compound, space group, system, theory, result, lab value
Tl2MgSiTe4, No. 121, "+3% [100] uniaxial strain, lateral dimensions fixed", HSE06, "calculated minimum vertical band gap 1.241 eV; strain energy Es 2.666 meV/atom; uniaxial stress (+ tensile, − compressive) 0.833 GPa", -
CaLaAsTe, R3m, on the lattice of CaLaAsSe, HSE06, calculated minimum vertical band gap 1.787 eV, -
VLiO3, No. 8, -, B3PW91, calculated minimum vertical band gap 4.777 eV, "VLiO3 (C2/c): band gap = 3.1 eV (powder, 295 K, diffuse reflectance)"
Al2GaSb3, No. 156, under 8 GPa, GW (G0W0@PBE), calculated minimum vertical band gap 1.540 eV, -